Calculated properties

DFT-PBEsol gives CaPdSn2 (Cmcm) a volume of 22.6 Å³/atom. r2SCAN+D3(BJ) predicts that TiS3 (P21/m) has a volume of 18.4 Å³/atom. In experiments on it, the volume is 18.12 Å³/atom (293 K, diffraction). MACE-MPA-0 (machine-learned potential) gives TiMo2CrC4 (#25) a volume of 9.9 Å³/atom. HSE06+D3 predicts that RhTeBr (#11) has a volume of 24.2 Å³/atom. DFT-HSE06 gives Pb2SeTe (#141) a volume of 32.1 Å³/atom. HSE06+D3 predicts that Mo2S2SeTe (#12) has a volume of 20.2 Å³/atom. DFT-r2SCAN gives Ni4Au2Ag3 (#12) a volume of 14.3 Å³/atom. PET-OMat-S (machine-learned potential) gives Ti5AlSn2 (I4/mcm) a volume of 18.1 Å³/atom. MACE-MPA-0 (machine-learned potential) gives Fe3Ga2 (R-3m) a volume of 14.1 Å³/atom. DFT-PBEsol predicts that CrRh2Co (#139) (remark: doubtful) has a volume of 12.3 Å³/atom. GFN1-xTB (tight binding) predicts that Cu4I3Cl (#215) has a volume of 27.4 Å³/atom. DFT-PBEsol predicts that TaNbMo12 (#148) has a volume of 15.6 Å³/atom. r2SCAN+D3(BJ) predicts that NbW2MoS8 (#6) has a volume of 18.1 Å³/atom. r2SCAN+D3(BJ) predicts that Ga6Te5Se (#8) has a volume of 29.5 Å³/atom. DFT-r2SCAN predicts that HfTiTaFe (#69) has a volume of 16.6 Å³/atom. DFT-PBEsol predicts that Ca3PbCu4As4F4 (I4mm) has a volume of 16.6 Å³/atom.